Simulation summary

DFT (r2SCAN) gives MgSc2Ga in P4/mmm a V/N of 20.4 Å³/atom.
hybrid DFT (HSE06) gives potassium auride (KAu) in P-6m2 a V/N of 39.8 Å³/atom.
HSE12s gives Ti3Rh in Fm-3m (remark: not the ground state; doubtful: the cells may be in different spin or electronic states, so their differences needn't come from the stated change) a V/N of 15.7 Å³/atom.
hybrid DFT (HSE06) gives ScAu2Sn in P4/mmm a V/N of 19.6 Å³/atom.
r²SCAN+D3(BJ) gives lithium platinate (Li2PtO3) in C2/m (at a pressure of 15 GPa) a V/N of 8.2 Å³/atom.
MS0 gives HfSi2C3 in P3m1 a V/N of 12.1 Å³/atom.
DFT (r2SCAN) gives CoIrPt8 in P4/m a V/N of 14.8 Å³/atom.
DFT-PBEsol gives NaZnCdGaO4 in I-4 a V/N of 13.4 Å³/atom.
hybrid DFT (HSE06) predicts that GaAl2Sb3 in I-4m2 (at a pressure of 1 GPa) has a V/N of 28.7 Å³/atom.
PET-OMat-S (machine-learned potential) gives Ti2AlC in R-3m a V/N of 14.1 Å³/atom.
PET-OMat-S (machine-learned potential) predicts that Zn2SnGeAs4 in I-4 has a V/N of 24.9 Å³/atom.
DFT (r2SCAN) gives Ba2Sr2Bi2O in I4/mmm a V/N of 35.2 Å³/atom.
DFT (LDA) gives α-plumbous oxide in P4/nmm a V/N of 18.9 Å³/atom. Measurements on it find a volume of 19.83 Å³/atom (295 K, diffraction).
hybrid DFT (HSE06) predicts that Ba3ZnN2O in P4/mmm has a V/N of 22.1 Å³/atom.
SevenNet-l3i5 (machine-learned potential) gives Sc2SbBi in P63/mmc (+1% biaxial strain in the (0001) plane) a V/N of 26.7 Å³/atom.
DFT (r2SCAN) gives InSnBi in F-43m a V/N of 33.8 Å³/atom.